Simulation summary

orthorhombic diantimony triselenide, -0.75% biaxial strain in the (100) plane
functional: MACE-MPA-0+D3(BJ) (machine-learned potential)
volume: 27.2 Å³ per atom
expt.: unstrained Sb2Se3 (Pnma): volume = 27.09 Å³/atom (diffraction)

HfZrBa2O6 [P4/mmm]
functional: SevenNet-l3i5+D3(BJ) (machine-learned potential)
formation energy: -3.40 eV per atom